First-principles data

In experiments on TiSr2O4 (I4/mmm), the electronic permittivity is 4.5 (powder, infrared reflectivity fit).
Q: What does PBE give for Ruddlesden-Popper TiSr2O4 [I4/mmm, #139]?
A: The lowest optical-branch frequency at the BZ center (negative for an imaginary mode) is 102.2 cm⁻¹, the orientationally averaged electronic relative permittivity ε_r,∞ is 4.999, the mean long-wavelength refractive index is 2.236 and the birefringence n_∥ − n_⊥ relative to the optic axis is -0.074.

Q: What does PBEsol give for hexagonal Ag2O [P-3m1]?
A: The lowest optical-branch frequency at the BZ center (negative for an imaginary mode) is 129.2 cm⁻¹.

Q: What does PBEsol give for ZnCdMgS3 [P3m1, #156]?
A: The lowest optical-branch frequency at the BZ center (negative for an imaginary mode) is 42.50 cm⁻¹, the orientationally averaged electronic relative permittivity ε_r,∞ is 5.412 and the mean long-wavelength refractive index is 2.326.

Q: What does PBE give for AlGa3As4 [Amm2, #38] (at 6 GPa)?
A: The lowest optical-branch frequency at the BZ center (negative for an imaginary mode) is 50.31 cm⁻¹.

Task: estimate the SevenNet-l3i5 (machine-learned potential) result for In2Ga2As3Sb [R3m].
Answer: lowest optical-branch frequency at the BZ center (negative for an imaginary mode) 29.88 cm⁻¹

Q: What does PBE give for Ti [P6/mmm] (at 4 GPa)?
A: The lowest optical-branch frequency at the BZ center (negative for an imaginary mode) is 139.2 cm⁻¹.

Task: estimate the PBE result for InScN2 [P-3m1, #164] (uniaxially strained by -1.2% along [0001]).
Answer: lowest optical-branch frequency at the BZ center (negative for an imaginary mode) 75.92 cm⁻¹

Task: estimate the rigid-ion Morse (force field) result for Ca2TiSnO6 [Fm-3m].
Answer: lowest optical-branch frequency at the BZ center (negative for an imaginary mode) -190.2 cm⁻¹

Q: What does r²SCAN give for GaScYN3 [P3m1, #156] (in the YScInN3 lattice)?
A: The lowest optical-branch frequency at the BZ center (negative for an imaginary mode) is -43.98 cm⁻¹.

Q: What does LDA give for HfSnO4 [Cmmm, #65] (in the SnGeO4 lattice)?
A: The lowest optical-branch frequency at the BZ center (negative for an imaginary mode) is -167.4 cm⁻¹.

Task: estimate the PBEsol result for monoclinic Ag2CO3 (+1.5% (100) biaxial strain).
Answer: lowest optical-branch frequency at the BZ center (negative for an imaginary mode) 19.40 cm⁻¹

Q: What does PET-MAD-S 1.6 (machine-learned potential) give for rutile SnO2 [P42/mnm, #136] (+1% (001) biaxial strain)?
A: The lowest optical-branch frequency at the BZ center (negative for an imaginary mode) is 113.2 cm⁻¹.